At the r2SCAN meta-GGA level, triclinic Ga2AsPS6Se2 (P1) shows a static k value of 8.4.
According to r2SCAN+D3(BJ)-ATM, cubic Li2O (Fm-3m) (+0.8% (110) biaxial strain) has a static k value of 6.9. In experiments on Li2O (Fm-3m), the static permittivity is 8.06 (by infrared reflectivity, on a single crystal).
At the r2SCAN meta-GGA level, spinel CdAl2O4 shows a static k value of 9.2.
According to r2SCAN meta-GGA, orthorhombic MgP2 (Pna21) has a static k value of 8.5.